Simulation summary

r²SCAN gives Ga2InNb3Ru6 (Immm) a mean atomic volume of 15.0 Å³/atom.
Experiment gives unstrained B4Cr (Immm) a volume of 7.48 Å³/atom (293 K, diffraction). DFT-LDA predicts that B4Cr (Immm) (under uniaxial strain of -0.8% in the [100] direction) has a mean atomic volume of 7.1 Å³/atom.
MACE-MPA-0 (machine-learned potential) gives CrHf2Mn3 (R-3m) (under uniaxial strain of +0.75% in the [1-100] direction) a mean atomic volume of 14.6 Å³/atom.
Experiment gives CeO2 (Fm-3m) a volume of 13.19 Å³/atom (295 K, diffraction). r2SCAN+rVV10 predicts that ceria (CeO2) has a mean atomic volume of 13.3 Å³/atom.